Calculations on ScPt5P (P4/mmm) with DFT (r2SCAN) yield a cell volume per atom of 16 A^3/atom. Calculations on triclinic C46H44N6S2 (P-1, No. 2) with r2SCAN+D3(BJ) (remark: doubtful) yield a direction-averaged optical dielectric constant of 4.948 and a n_∞ (orientational average) of 2.224. Calculations on orthorhombic CuFeCoSnGe (Pmma, No. 51) (spiral order, spins rotating in 90° steps) with DFT-LDA (remark: doubtful) yield a total energy with respect to the ferromagnetically initialised state of 4.872 meV per Fe atom. With r2SCAN-L, we obtain for orthorhombic BeAu2GeSe4 (Ama2, No. 40) (remark: doubtful: it includes the strain energy of another functional's geometry) an E_f of -0.1 eV/atom. Calculations on Mo2Ru3 (P3m1) (+1.5% uniaxial strain along [0001]) with DFT (r2SCAN) yield a mean density of states in a window of roughly ±0.2 eV centred on E_F of 0.897 states/eV per atom, an E(ε) − E(0) of 4.444 meV/atom and a uniaxial stress (+ tensile, − compressive) of 6.617 GPa. Calculations on monoclinic PtFeP2 (P21/m, No. 11) with DFT (r2SCAN) (remark: doubtful: it includes the strain energy of another functional's geometry) yield an E_f of -0.3 eV/atom. Calculations on tetragonal FeCo2Sn (P4/mmm, No. 123) with DFT (PBEsol) yield a bulk modulus K of 173 GPa. Calculations on SnSeTe (P21/m) with r2SCAN+D3(BJ) yield a density ρ of 6.103 g/cm^3, a mean nearest-neighbour (NN) spacing of 2.798 angstrom, an a of 6.207 angstrom, a lattice parameter b of 4.101 angstrom, a cell length c of 7.107 angstrom and an angle between the a and c axes of the conventional cell of 101.9 °. Calculations on tetragonal europium(III) oxybromide (P4/nmm, No. 129) (+1.6% strain applied along the [001] axis) with rev-vdW-DF2 yield a ⟨ε_⊥⟩ of -0.299 %. Calculations on CdCu4In (F-43m) with PET-OMat-S (machine-learned potential) (remark: without LO-TO splitting) yield a highest optical phonon frequency at Γ of 287 cm⁻¹. Calculations on orthorhombic Na2SiSe3 (Cmc21, No. 36) with SevenNet-0 (machine-learned potential) yield a bulk modulus K of 21 GPa. With rVV10, we obtain for CF4 (C2/c) (at 8 GPa) a calculated electronic band gap of 9.8 eV. Calculations on tetragonal CuScTe2 (P-4m2, No. 115) with TASK yield a hole effective mass (harmonic mean over directions) of 0.633 m_e. Calculations on orthorhombic Ca2ZrSnO6 (Pmm2, No. 25) with r2SCAN+rVV10 yield an electron effective mass m* of 0.42 m_e. With DFT (PBEsol), we obtain for orthorhombic CsRb3Pb2Sb4 (Amm2, No. 38) (keeping the CsRb3Pt2Sb4 lattice) a calculated electronic band gap of 0.0 eV. With WC, we obtain for Pd2Ni (I4/mmm) (no spin) a mean density of states in a window of roughly ±0.4 eV centred on E_F of 2.079 states/eV per atom. Calculations on tetragonal Rb2TeCl4Br2 (I4/mmm, No. 139) with optB88-vdW yield an electron effective mass m* of 0.47 m_e. Calculations on Ti4Co3IrP4 (P-43m) with DFT (r2SCAN) yield an electron effective mass m* of 2.08 m_e. With PET-OMAD-S (machine-learned potential), we obtain for orthorhombic SrMg5Ga2 (Immm, No. 71) a G_H of 24.22 GPa, a Hill-averaged Young's modulus of 59.67 GPa, a Poisson's ratio (Voigt–Reuss–Hill average) of 0.232, a longitudinal wave speed c_L in a polycrystal of 4.758 km/s, a transverse wave speed c_T in a polycrystalline solid of 2.811 km/s and a Debye temperature Θ_D from the average sound velocity of 323.2 K. With WC, we obtain for SrSnO3 (Imma) (at 7.5 GPa) a cell volume per atom of 13 A^3/atom. When SrSnO3 (Pnma) at ambient pressure is measured, the volume is 13.07 Å³/atom (diffraction). With r2SCAN+SOC, we obtain for hexagonal Hf3Pd2Sn3 (P-62m, No. 189) an E_f of -0.5 eV/atom. With vdW-DF-C09, we obtain for orthorhombic SrPdNiGa5 (Imm2, No. 44) ([100], [001] shear strain component = +6.75%) a mean density of states in a window of roughly ±0.2 eV centred on E_F of 0.307 states/eV per atom. With DFT (PBEsol), we obtain for tetragonal Au4Ag4Pb (I4/mmm, No. 139) a cell volume per atom of 18 A^3/atom. Calculations on tetragonal Cd2SnSiAs4 (I-42m, No. 121) with MS0 yield a calculated electronic band gap of 0.0 eV. Calculations on cubic Ba2MnMoO6 (Fm-3m, No. 225) (at 10 GPa) with OFR2 (remark: doubtful) yield a magnetic moment of 0.1 μB per atom. Calculations on monoclinic C4H3N3 (Pc, No. 7) (at 3 GPa) with r2SCAN+D3(BJ) yield an a of 5.306 angstrom, a lattice parameter b of 3.380 angstrom, a cell length c of 10.03 angstrom, a density ρ of 1.728 g/cm^3, a mean nearest-neighbour (NN) spacing of 1.137 angstrom and a shortest bond length from C to its first coordination sphere of 1.075 angstrom. In experiments on C4H3N3 (Pc), a = 5.723, b = 3.696, c = 10.244 Å (158 K, on the paper's own axes). Calculations on Sc4TeS2 (Cmcm) with DFT (r2SCAN) yield a cell volume per atom of 20 A^3/atom. With DFT (PBEsol), we obtain for Ti3MoRu3Co (P4mm) a lowest Γ-point phonon frequency excluding acoustic modes (imaginary reported as negative) of 81.68 cm⁻¹. With DFT (PBEsol), we obtain for monoclinic TaFe2S4 (Cm, No. 8) (keeping the VFe2S4 lattice) a mean density of states in a window of roughly ±0.2 eV centred on E_F of 0.548 states/eV per atom. Calculations on rhombohedral AgCSe3 (R-3c, No. 167) with MACE-MPA-0 (machine-learned potential) (remark: doubtful: it relaxed to a cell whose proportions differ from the given one's by over 8%; without LO-TO splitting) yield a highest optical phonon frequency at Γ of 583 cm⁻¹. With PET-OMat-S (machine-learned potential), we obtain for rhombohedral Mo2CoPtAl8 (R3, No. 146) (under biaxial strain of -4.5% in the (10-10) plane) a cell volume per atom of 14 A^3/atom. Calculations on tetragonal Ca2NiN2 (I4/mmm, No. 139) with PET-OMat-S (machine-learned potential) yield a cell volume per atom of 15 A^3/atom. As measured, it has a volume of 15.56 Å³/atom (297 K, diffraction).